{"compound": "MnP-type IrSi", "space_group": "Pnma", "system": "(011) surface", "method": "r2SCAN", "electron work function [eV]": 4.8, "experimental value": "IrSi (Pnma): work function = 5.08 eV (photoemission in UHV)"}